PtB2 (Pmmn) | AM05 | E<sub>f</sub> 0.13 eV atom⁻¹
BiPO<sub>4</sub> (Cmcm), 6 GPa | r²SCAN | average volume per atom 12.6 A^3/atom; vs expt.: BiPO4 (P21/m) at ambient pressure: volume 13.44 Å³/atom (diffraction)
Ti<sub>3</sub>ZnN (Pm-3m) | HSE | calculated VBM–CBM gap 0.00 eV
Sc<sub>2</sub>Co<sub>3</sub>PtAg<sub>2</sub> (Fmmm) | GGA-PBEsol | polycrystalline Poisson's ratio ν (Hill average) 0.296 | longitudinal acoustic velocity (polycrystalline average) 5.104 km/s | transverse wave speed c<sub>T</sub> in a polycrystalline solid 2.745 km/s | Debye characteristic temperature from elastic data 375.0 K